crystal & space group & system & theory & result & lab value \\
\hline
rhombohedral K$_3$CrF$_6$ & R$\bar{3}$ & - & r²SCAN+U & atomic volume 16.3 Å³/atom & - \\
tetragonal ThFeSi & I4$_1$md & - & GGA-PBE & ΔE$_f$ -0.52 eV/atom & - \\
tetragonal K$_2$YGaTe$_4$ & I$\bar{4}$ & - & r²SCAN & atomic volume 41.0 Å³/atom & - \\
orthorhombic Cs$_2$Se$_5$ & P2$_1$2$_1$2$_1$ & spin-unpolarized & r²SCAN+rVV10 & calculated minimum direct band gap 1.33 eV & - \\
monoclinic NaFe$_2$VS$_4$ & Cm & - & r²SCAN+rVV10 & calculated minimum direct band gap 0.87 eV & - \\
hexagonal Li$_2$Os$_2$B & P6$_3$/mmc & - & r²SCAN & K$_0$ 96 GPa & - \\
tetragonal Ca$_2$ZnN$_2$ & I4/mmm & - & HSE & atomic volume 16.1 Å³/atom & volume = 16.26 Å³/atom (diffraction) \\
cubic MnFeCo$_2$ & Fm$\bar{3}$m & double counting: fixed, kelvin: 600 & PBEsol+DMFT at 600 K with a fixed double counting, paramagnetic & paramagnetic DMFT band gap 0.0 eV; max. long-lived local moment m$_z$ (DMFT, PM phase) 3.3 μ_B; maximum root-mean-square z component of the instantaneous local moment in DMFT 3.51 μ_B & - \\
triclinic Bi$_2$AlTe$_2$Br$_5$ & P$\bar{1}$ & - & HSE & calculated electronic band gap 1.47 eV & - \\
orthorhombic VO & Amm2 & - & r²SCAN+U & theoretical density 5.55 g/cm3; energy above the convex hull of competing phases 25 meV/atom & VO (rock salt, Fm-3m): density = 5.55 g/cm³ (298.15 K, highly defective lattice, about 15% below X-ray density, pyknometry) \\
orthorhombic ZnMn$_2$(BO$_3$)$_2$ & P2$_1$2$_1$2 & - & r²SCAN+U & net spin moment 0.00 μ_B/atom & - \\
rhombohedral CsNa$_2$BP$_2$ & R$\bar{3}$m & - & HSE & calculated electronic band gap 2.13 eV & - \\
RbMn4SbP2 & P4mm & - & r²SCAN+rVV10 & ΔE$_f$ -0.53 eV/atom & - \\
Ni8Ga & I4/mmm & - & GGA-PBE & largest atomic magnetic moment 0.49 μ_B; saturation magnetization 0.39 T; magnitude of the spin polarization at the Fermi level 61 %; E(lowest non-FM order) − E(FM) 15 meV per magnetic atom & - \\
Cs(BF4)F2 & I-4m2 & - & r²SCAN & calculated minimum direct band gap 2.72 eV & - \\
cubic Be$_3$Sc$_2$F$_{12}$ & P2$_1$3 & - & PBE0 & ΔE$_f$ -3.78 eV/atom & - \\
O'3-NaNiO$_2$ & C2/m & start: r²SCAN & spin-polarised G0W0 from r²SCAN (with PBEsol+U's spin-orbit coupling added) & QP gap E$_g$ (G0W0/r2SCAN, with spin-orbit interaction) 1.13 eV; energy separation between spin-up and spin-down conduction band minima from single-shot GW on r2SCAN with SOC 0.00 eV; onset of unoccupied d states measured from the conduction band bottom (G0W0+SOC, r2SCAN starting point) 0.00 eV & - \\
YCoN2 & P4/mmm & - & r²SCAN & theoretical density 6.34 g/cm3; cohesion energy 5.43 eV/atom; electronic density of states at the Fermi level N(E$_F$) 0.325 per eV per atom & - \\
Lu4B2O9 & P21/c & - & PBE0 & calculated electronic band gap 7.09 eV & - \\
orthorhombic LiMg$_2$Rh$_2$Sb & Amm2 & - & r²SCAN & largest atomic magnetic moment 0.30 μ_B; saturation magnetization 0.07 T; magnitude of the spin polarization at the Fermi level 15 %; E(lowest non-FM order) − E(FM) 7 meV per magnetic atom & - \\
orthorhombic TaOsSi & Pnma & - & r²SCAN & shear modulus 124.8 GPa; elastic modulus 326 GPa & - \\
rhombohedral Li$_4$BiSe$_2$I$_3$ & R$\bar{3}$m & - & r²SCAN with spin-orbit coupling & r²SCAN spin-splitting energy ΔE at the VBM 0.000 meV; r2SCAN Rashba coefficient α$_R$ at the valence band maximum 0.00 eV Å; spin splitting at the bottom of the conduction band with the r2SCAN meta-GGA 0.000 meV; α$_R$ (CBM, r2SCAN) 0.00 eV Å; valley splitting at the valence band maximum (r2SCAN) 0.000 meV & - \\
tetragonal Mg$_8$Mn$_2$Si$_5$ & I4/m & - & r²SCAN+rVV10 & atomic volume 20.2 Å³/atom & - \\
L21 Ni$_2$NbSn & - & - & r²SCAN & K$_0$ 189 GPa & - \\